Computed values

Compound; Symmetry; Method; Highest Γ-point phonon frequency without LO–TO splitting [1/cm]; expt.
wolframite-type MnMoO4; P2/c; r2SCAN+U; 831; MnMoO4 (C2/m): highest zone-centre phonon = 944 cm⁻¹ (powder, Raman spectroscopy)
LiN2NiSr2; P42/mnm; r²SCAN; 634; -
BNi6Zn2; Fm-3m; r2SCAN+rVV10; 687; -
BaNbO6SrZr; F-43m; r²SCAN; 777; -